Simulation summary

LiMgVO4 in I-4 / DFT-r2SCAN / mean atomic volume 13.0 Å³ per atom [observed: LiMgVO4 (Cmcm): volume 10.80 Å³/atom (293 K, diffraction)]
BaNi2Si2 in Cmcm / DFT-r2SCAN / mean atomic volume 19.7 Å³ per atom [observed: volume 19.70 Å³/atom (diffraction)]
Be2MnO3 in Pca2_1 / r2SCAN+U+rVV10 / mean atomic volume 8.6 Å³ per atom
NaAgI2 in I-42d / r2SCAN+rVV10 / mean atomic volume 34.3 Å³ per atom
GdMoN2S in Cmcm / DFT-PBE / mean atomic volume 14.8 Å³ per atom
AuGaBi in Cmce / DFT-r2SCAN / mean atomic volume 23.4 Å³ per atom
Cs2AgBSe4 in P-1 / r2SCAN+rVV10 / mean atomic volume 31.4 Å³ per atom
TlSbTeSe in Cm / r2SCAN+rVV10 / mean atomic volume 31.5 Å³ per atom
Li2Mn2Hg13O3 in P-1 / DFT-r2SCAN / mean atomic volume 20.3 Å³ per atom
RbCrO3F in Cc / DFT-r2SCAN / mean atomic volume 17.7 Å³ per atom
RbFeTi2O6 in Cmcm / DFT-r2SCAN / mean atomic volume 13.9 Å³ per atom
V2TcSi in P4_122 / DFT-r2SCAN / mean atomic volume 12.9 Å³ per atom
RbNi2P in Pmmn / DFT-PBE / mean atomic volume 20.7 Å³ per atom
EuPtSn in Pnma / DFT-r2SCAN / mean atomic volume 23.3 Å³ per atom
YNi2Zn2 in I4/mmm / DFT-r2SCAN / mean atomic volume 15.8 Å³ per atom
CsInSe2 in C2/c / DFT-PBE / mean atomic volume 40.9 Å³ per atom